Ta2CuSi [Amm2] was studied in r²SCAN, where its plasma frequency ω$_p$ equals 4.35 eV, its √⟨v_F²⟩ equals 5.28 ×10⁵ m/s, its bulk resistivity × electron mean free path equals 13.9 ×10⁻¹⁶ Ω m², its minimum plasma frequency equals 4.09 eV, its maximum plasma frequency equals 4.69 eV and its ρ$_{0λ}$ along the best axis equals 12.0 ×10⁻¹⁶ Ω m². Ba2GaSi3 [Fmmm] was studied in r²SCAN, where its plasma frequency ω$_p$ equals 3.64 eV, its √⟨v_F²⟩ equals 5.35 ×10⁵ m/s, its bulk resistivity × electron mean free path equals 20.9 ×10⁻¹⁶ Ω m², its minimum plasma frequency equals 2.18 eV, its maximum plasma frequency equals 4.19 eV and its ρ$_{0λ}$ along the best axis equals 16.1 ×10⁻¹⁶ Ω m². AuPt$_2$Ba$_2$ [Immm, orthorhombic] was studied in r²SCAN, where its plasma frequency ω$_p$ equals 3.34 eV, its √⟨v_F²⟩ equals 5.95 ×10⁵ m/s, its bulk resistivity × electron mean free path equals 28.7 ×10⁻¹⁶ Ω m², its minimum plasma frequency equals 2.00 eV, its maximum plasma frequency equals 4.25 eV and its ρ$_{0λ}$ along the best axis equals 22.0 ×10⁻¹⁶ Ω m². Within r2SCAN+rVV10, NbI$_5$Br [Cm, monoclinic] is found to have a plasma frequency ω$_p$ of 2.36 eV, a √⟨v_F²⟩ of 10.8 ×10⁵ m/s, a bulk resistivity × electron mean free path of 94.5 ×10⁻¹⁶ Ω m², a minimum plasma frequency of 0.05 eV, a maximum plasma frequency of 4.09 eV and a ρ$_{0λ}$ along the best axis of 31.6 ×10⁻¹⁶ Ω m². Rh$_4$HfSc$_3$ [R$\bar{3}$m, rhombohedral] was studied in r²SCAN, where its plasma frequency ω$_p$ equals 5.05 eV, its √⟨v_F²⟩ equals 5.06 ×10⁵ m/s, its bulk resistivity × electron mean free path equals 10.8 ×10⁻¹⁶ Ω m², its minimum plasma frequency equals 4.98 eV, its maximum plasma frequency equals 5.08 eV and its ρ$_{0λ}$ along the best axis equals 10.6 ×10⁻¹⁶ Ω m². Ce3Ir2B2N3 [I4/mmm] was studied in r²SCAN, where its plasma frequency ω$_p$ equals 2.33 eV, its √⟨v_F²⟩ equals 2.38 ×10⁵ m/s, its bulk resistivity × electron mean free path equals 30.3 ×10⁻¹⁶ Ω m², its minimum plasma frequency equals 1.59 eV, its maximum plasma frequency equals 2.62 eV and its ρ$_{0λ}$ along the best axis equals 24.8 ×10⁻¹⁶ Ω m². Within r²SCAN, Pd$_6$Y$_2$As$_3$ [P$\bar{6}$2m, hexagonal] is found to have a plasma frequency ω$_p$ of 2.92 eV, a √⟨v_F²⟩ of 3.91 ×10⁵ m/s, a bulk resistivity × electron mean free path of 24.0 ×10⁻¹⁶ Ω m², a minimum plasma frequency of 2.74 eV, a maximum plasma frequency of 3.24 eV and a ρ$_{0λ}$ along the best axis of 18.8 ×10⁻¹⁶ Ω m². GaNiMg$_2$Ba [P4/mmm, tetragonal] was studied in r²SCAN, where its plasma frequency ω$_p$ equals 2.51 eV, its √⟨v_F²⟩ equals 4.44 ×10⁵ m/s, its bulk resistivity × electron mean free path equals 38.2 ×10⁻¹⁶ Ω m², its minimum plasma frequency equals 2.45 eV, its maximum plasma frequency equals 2.62 eV and its ρ$_{0λ}$ along the best axis equals 33.3 ×10⁻¹⁶ Ω m². ScMg$_2$S$_3$ [P$\bar{3}$m1, trigonal] was studied in r²SCAN, where its plasma frequency ω$_p$ equals 3.16 eV, its √⟨v_F²⟩ equals 5.05 ×10⁵ m/s, its bulk resistivity × electron mean free path equals 25.2 ×10⁻¹⁶ Ω m², its minimum plasma frequency equals 1.16 eV, its maximum plasma frequency equals 3.79 eV and its ρ$_{0λ}$ along the best axis equals 17.5 ×10⁻¹⁶ Ω m². NiFe$_5$Ta$_6$ [Immm, orthorhombic] was studied in r²SCAN, where its plasma frequency ω$_p$ equals 4.36 eV, its √⟨v_F²⟩ equals 4.05 ×10⁵ m/s, its bulk resistivity × electron mean free path equals 11.2 ×10⁻¹⁶ Ω m², its minimum plasma frequency equals 4.13 eV, its maximum plasma frequency equals 4.65 eV and its ρ$_{0λ}$ along the best axis equals 9.69 ×10⁻¹⁶ Ω m². Within r²SCAN, InPd$_4$La$_2$Ge$_3$ [P$\bar{4}$m2, tetragonal] is found to have a plasma frequency ω$_p$ of 4.35 eV, a √⟨v_F²⟩ of 5.13 ×10⁵ m/s, a bulk resistivity × electron mean free path of 14.3 ×10⁻¹⁶ Ω m², a minimum plasma frequency of 3.46 eV, a maximum plasma frequency of 4.73 eV and a ρ$_{0λ}$ along the best axis of 11.9 ×10⁻¹⁶ Ω m². In [I4$_1$/acd, tetragonal] was studied in r²SCAN, where its plasma frequency ω$_p$ equals 7.55 eV, its √⟨v_F²⟩ equals 11.7 ×10⁵ m/s, its bulk resistivity × electron mean free path equals 10.7 ×10⁻¹⁶ Ω m², its minimum plasma frequency equals 7.51 eV, its maximum plasma frequency equals 7.64 eV and its ρ$_{0λ}$ along the best axis equals 10.5 ×10⁻¹⁶ Ω m². In experiments on In (I4/mmm), the plasma energy is 10.9 eV (unrestricted Drude plus two-Lorentz fit). Sn$_6$InMg [P4/mmm, tetragonal] was studied in r²SCAN, where its plasma frequency ω$_p$ equals 7.64 eV, its √⟨v_F²⟩ equals 11.2 ×10⁵ m/s, its bulk resistivity × electron mean free path equals 10.0 ×10⁻¹⁶ Ω m², its minimum plasma frequency equals 7.51 eV, its maximum plasma frequency equals 7.90 eV and its ρ$_{0λ}$ along the best axis equals 9.49 ×10⁻¹⁶ Ω m². Within r²SCAN, ZnPt$_7$Si$_2$ [I4/mmm, tetragonal] is found to have a plasma frequency ω$_p$ of 3.94 eV, a √⟨v_F²⟩ of 4.71 ×10⁵ m/s, a bulk resistivity × electron mean free path of 17.1 ×10⁻¹⁶ Ω m², a minimum plasma frequency of 3.78 eV, a maximum plasma frequency of 4.02 eV and a ρ$_{0λ}$ along the best axis of 16.9 ×10⁻¹⁶ Ω m². Within r²SCAN, Ni5Sn7 [I4mm] is found to have a plasma frequency ω$_p$ of 3.68 eV, a √⟨v_F²⟩ of 5.16 ×10⁵ m/s, a bulk resistivity × electron mean free path of 20.3 ×10⁻¹⁶ Ω m², a minimum plasma frequency of 3.50 eV, a maximum plasma frequency of 4.02 eV and a ρ$_{0λ}$ along the best axis of 17.5 ×10⁻¹⁶ Ω m². Ga$_2$RhTi$_2$ [P4/mbm, tetragonal] was studied in r²SCAN, where its plasma frequency ω$_p$ equals 2.83 eV, its √⟨v_F²⟩ equals 2.60 ×10⁵ m/s, its bulk resistivity × electron mean free path equals 17.1 ×10⁻¹⁶ Ω m², its minimum plasma frequency equals 2.29 eV, its maximum plasma frequency equals 3.68 eV and its ρ$_{0λ}$ along the best axis equals 11.7 ×10⁻¹⁶ Ω m².